Pb7Bi2 (P-31m), -2.4% biaxial strain in the (0001) plane, other dimensions held by r2SCAN meta-GGA (remark: doubtful: the k-mesh, or the interpolation on it, may be too coarse) → mean NN distance 3.462 Å, shortest Pb–neighbor distance in the first coordination shell 3.461 Å, longest Pb–X distance (X = first-shell neighbor) 3.499 Å
Al2 Ge2 Sr3 (Immm), -2.25% (100) biaxial strain by LAK → DOS near EF (about ±0.2 eV) 0.264 states/eV per atom
Co2 Cu1 Ti3 (P4/mmm) by DFT (PBEsol) → DOS near EF (about ±0.2 eV) 1.173 states/eV per atom
Ag1 Cu1 O4 Sc2 (C2/m), at 4.5 GPa by DFT (PBEsol) (remark: doubtful) → conduction-band effective mass 0.67 m_e
Li4Au3Sb (I4/mmm) by HSE12s → cell volume per atom 16.1 Å³ per atom
Mg7S5Se2 (R-3m), -1.6% biaxial strain in the (0001) plane by MACE-MPA-0 (machine-learned potential) → cell volume per atom 18.2 Å³ per atom
As1 Mn1 Ru2 (P4/mmm), uud state by DFT (PBEsol) → mean NN distance 2.585 Å
Cu1 La1 Ni1 Si2 (P4/nmm) by SevenNet-0 (machine-learned potential) (remark: without LO-TO splitting) → maximum zone-center phonon frequency (no LO-TO splitting) 317 1/cm
Au1 In1 S2 (P4₂/m), +1% (001) biaxial strain by LAK (remark: doubtful) → mh* (harmonic average over directions) 1.545 m_e
PbSi4O9 (P-6c2) by DFT (PBEsol) → theoretical Eg^dir 3.570 eV
F6 Ge2 Pb1 (C2/m) by vdW-DF-cx → theoretical E_gap 3.25 eV
Cl3 Ge1 H4 N1 (R3) by rev-vdW-DF2 (remark: doubtful: it relaxed to a cell whose proportions differ from the given one's by over 8%) → median photon energy of the optical transitions 6.119 eV
Mn4 Ni1 Ta5 (P4/mmm), +3% (001) biaxial strain by DFT (PBEsol) → strain energy 28.25 meV/atom, average in-plane stress (tensile positive) 10.89 GPa
Cu1 O1 (Cmce), input geometry: Cmc2_1, No. 36 by SevenNet-0 (machine-learned potential) (remark: doubtful: it includes the strain energy of another functional's geometry) → E_f -0.48 eV per atom [experiment: Cu1 O1 (C2/c): formation enthalpy = -156 kJ/mol (298 K, NIST-JANAF thermochemical tables)]
Ru13 Sn3 (Pm-3m) by DFT-LDA → DOS near EF (about ±0.4 eV) 1.688 states/eV per atom, near-EF spin polarization -2.49 %, largest on-site spin moment 1.094 μ_B
Al1 Sc1 Se4 Sr1 (P4/nbm) by r2SCAN meta-GGA → theoretical Eg^dir 2.913 eV